Calculated properties

We ran DSH on C2H8N4O3 (space group P21/c) (at 1 gigapascals) and found that its computed VBM–CBM gap is 9.32 eV.

We ran PBEsol+DMFT on SrVO2H (space group P4/mmm) and found that its computed VBM–CBM gap is 0.00 eV.

When the barium strontium mercury germanide BaSrHgGe (space group F-43m) is calculated with hybrid DFT (HSE06), the computed VBM–CBM gap is 0.15 eV.

When Cs3NbO2S2 (space group Imm2) (with the lattice vectors of Cs3VO2S2) is calculated with DFT (r2SCAN), the computed VBM–CBM gap is 3.73 eV.

We ran hybrid DFT (HSE06) on GaBAs2 (space group R3m) and found that its computed VBM–CBM gap is 0.93 eV.

We ran DFT (r2SCAN) on the chromium indium silicide Cr6InSi (space group Pm-3) (biaxial ε∥ = +1%, (001) plane) and found that its computed VBM–CBM gap is 0.00 eV.

When TiRuIr2 intermetallic (space group P4/mmm) is calculated with hybrid DFT (HSE06), the computed VBM–CBM gap is 0.00 eV.

We ran hybrid DFT (HSE06) on the zinc bismuth oxide Zn4Bi2O (space group I4/mmm) and found that its computed VBM–CBM gap is 0.00 eV.

We ran GW (G0W0@PBE) on C4H5N3Se5 (space group P-1) and found that its computed VBM–CBM gap is 1.69 eV.

We ran HISS on the titanium molybdenum hafnium oxide TiMoHfO9 (space group P4mm) (remark: doubtful: the cell isn't fully relaxed) and found that its computed VBM–CBM gap is 0.00 eV.

When AgBC4N4 (space group P-43m) (biaxial ε∥ = +1.6%, (001) plane) is calculated with r2SCAN+rVV10, the computed VBM–CBM gap is 4.56 eV.

We ran DFT-PBEsol on VCu6In intermetallic (space group P4/mmm) (with the lattice vectors of VPd6In) and found that its computed VBM–CBM gap is 0.00 eV.

We ran DFT-PBEsol on Mg4LaAl3 (space group P4/mmm) (-2% biaxial strain in the (100) plane) and found that its computed VBM–CBM gap is 0.00 eV.

When the hafnium zirconium boride HfZrB (space group P21/m) (P21/m-ordered, unlike-pair fraction 64%) is calculated with optB88-vdW, the computed VBM–CBM gap is 0.00 eV.

We ran DFT (LDA) on Ru3Zn intermetallic (space group Imm2) and found that its computed VBM–CBM gap is 0.00 eV.

In experiments on unstrained Sn4SSe3 (alloy, Pnma), the band gap is 0.99 eV (77 K). When Sn4SSe3 (space group C2/m) (-2.4% [001] uniaxial strain) is calculated with DFT-PBEsol, the computed VBM–CBM gap is 0.00 eV.

We ran hybrid DFT (HSE06) on the aluminum iron oxide AlFeO3 (space group R-3c) and found that its computed VBM–CBM gap is 2.81 eV.

We ran evGW0@PBEsol on SnGeO4 (space group Cmmm) (-1.2% biaxial strain in the (100) plane) and found that its computed VBM–CBM gap is 3.41 eV.

In the lab, Ti (P63/mmc) shows a band gap of 0 eV (a metal, no gap). When α-Ti (space group P63/mmc) is calculated with hybrid DFT (HSE06), the computed VBM–CBM gap is 0.00 eV.

Experimentally, unstrained CoFe (phase not stated) has a band gap of 0 eV (metallic, no gap). When B2 CoFe (biaxial ε∥ = +3%, (110) plane) is calculated with hybrid DFT (HSE06), the computed VBM–CBM gap is 0.00 eV.

We ran LAK on Ru3Ni2Al5 (space group P2/m) (+1.5% biaxial strain in the (001) plane) and found that its computed VBM–CBM gap is 0.00 eV.

When Sr2NI (space group R-3m) is calculated with RS-DDH, the computed VBM–CBM gap is 3.21 eV.

We ran DFT (LDA) on the lanthanum yttrium aluminum oxide LaYAl2O6 (space group P-3m1) and found that its computed VBM–CBM gap is 3.45 eV.

We ran hybrid DFT (HSE06) on the magnesium sodium aluminum telluride Mg2NaAlTe4 (space group I-42m) and found that its computed VBM–CBM gap is 3.06 eV.